Calculated properties

HSE06+D3 run on ZrSn2Se6 (R-3), sheet, 1 layer finished: theoretical minimum direct band gap = 1.381 eV
HSE06 run on KNa₂P(110) surface (Fm3̄m), 10.1 Å thick layer finished: theoretical minimum direct band gap = 0.701 eV
AM05 run on LaLuO₃(112̄0) surface (P3m1), 3.7 Å thick layer finished: theoretical minimum direct band gap = 3.454 eV; vs observed: LaLuO3 (Pnma): optical gap 5.6 eV (at an unstated temperature, on a single crystal)
MS0 run on CuAsSe2, (100) film, about 8 Å thick (on the ordered crystal's own axes) finished: theoretical minimum direct band gap = 0.690 eV
HSE06+D3 run on Hf₄SnSe₉Te (Cm), nanosheet, 1 layer thick finished: theoretical minimum direct band gap = 1.090 eV
SG4 run on RbLiWO₄(100) surface (I4̄), 8.6 Å thick layer finished: theoretical minimum direct band gap = 4.489 eV
N12-SX run on PtSiS, (100) slab, ≈9-Å-thick layer finished: theoretical minimum direct band gap = 0.666 eV
HSE12s run on anticotunnite Li₂O finished: theoretical minimum direct band gap = 7.871 eV
LDA run on RbAgHgSe2 (C2/m), (010) surface, 8.8 Å film finished: theoretical minimum direct band gap = 1.196 eV
HISS run on NbOBr₂ (C2) finished: theoretical minimum direct band gap = 2.507 eV
SOGGA run on NaSrAs(110) surface (F4̄3m), 7.6 Å thick layer finished: theoretical minimum direct band gap = 0.771 eV
LDA run on Zr₂TiGeO₈ (Cmmm) finished: theoretical minimum direct band gap = 1.550 eV
HSEsol+SOC run on Y₂LuScO₆(112̄0) surface (P6̄m2), 3.6 Å thick layer finished: theoretical minimum direct band gap = 4.654 eV
HSE06 run on Tl₂Se₅ (C2/m) finished: theoretical minimum direct band gap = 1.005 eV
HSE06 run on SrAg2Te2 (P-3m1), (10-11) surface, 10.6 Å film finished: theoretical minimum direct band gap = 1.961 eV
mTASK run on AuAsTe(001) surface (C2/m), 13.1 Å thick layer finished: theoretical minimum direct band gap = 1.207 eV
HSE03 run on ordered In₀.₅Ga₁.₅NAs(010) surface (Cm), 9.0 Å thick layer finished: theoretical minimum direct band gap = 0.432 eV
PBEsol run on In₃P₂As(100) surface (Pmn2₁), 6.3 Å thick layer finished: theoretical minimum direct band gap = 0.937 eV
HSEsol run on Ca₄GeS₅, (100) slab, ~9 Å thick, indexed on the ordered crystal's axes, outermost Ca replaced by Zn finished: theoretical minimum direct band gap = 3.196 eV
GW (G₀W₀@r2SCAN) run on Cs₂GeBr₆(111) surface (Fm3̄m), 12.3 Å thick layer finished: theoretical minimum direct band gap = 4.183 eV
WC run on Ag₂SiTe₃ (Cmc2₁) finished: theoretical minimum direct band gap = 0.596 eV
HISS run on Pb₃CdSeTe₃(010) surface (Amm2), 8.8 Å thick layer finished: theoretical minimum direct band gap = 1.758 eV
HSE12+SOC run on TiPtO₄ (I4₁md) finished: theoretical minimum direct band gap = 2.940 eV
LAK run on Mg₂BN₂Br(001) surface (C2/c), 12.2 Å thick layer finished: theoretical minimum direct band gap = 3.711 eV
HSEsol run on Cs₂GeI₄(100) surface (I4/mmm), 8.7 Å thick layer finished: theoretical minimum direct band gap = 1.496 eV
r2SCAN+D3(BJ)-ATM run on CaYSe₂F(100) surface (P4/nmm), 7.9 Å thick layer finished: theoretical minimum direct band gap = 1.296 eV
HSE12s run on RbCl₃(100) surface (P1̄), 11.0 Å thick layer finished: theoretical minimum direct band gap = 3.775 eV
HSE06 run on BaCuPS4 (I-4), (100) surface, 6.8 Å film finished: theoretical minimum direct band gap = 3.615 eV
HSE06 run on In₃Se₂S₂(010) surface (C2/m), 7.7 Å thick layer finished: theoretical minimum direct band gap = 2.749 eV
HSE12 run on Sr₄HgPb₂ (R3̄m) finished: theoretical minimum direct band gap = 0.595 eV
r2SCAN run on K₂SCl₆ (C2/m) finished: theoretical minimum direct band gap = 2.450 eV
HSE06+D3(BJ) run on Nb3TeCl7 (P-3m1), sheet, 1 layer finished: theoretical minimum direct band gap = 1.671 eV, harmonic average of the effective mass of holes over crystal directions = 4.457 m_e